| Compound | Space group | Case | Method | Remark | Result | experiment |
|---|---|---|---|---|---|---|
| rhombohedral perovskite LaCuO₃ | - | under biaxial strain of -1% in the (101̄0) plane | HSE | - | volume 11.6 Å³/atom | unstrained LaCuO3 (R-3c): volume 11.54 Å³/atom (diffraction) |
| Tl2PdO2 | Cmc21 | - | GGA-PBEsol | - | lowest optical phonon at the zone centre (negative if imaginary) 13.54 cm⁻¹ | - |
| B3 ZnO | - | [001] axis strained uniaxially by +3% | HSE | - | computed smallest direct gap 2.174 eV | unstrained ZnO (zinc blende, F-43m): band gap 3.27 eV |
| YAlGe | P6̄2m | - | GGA-PBEsol | doubtful | phonon-limited resistivity at 300 K 103.3 μΩ cm | - |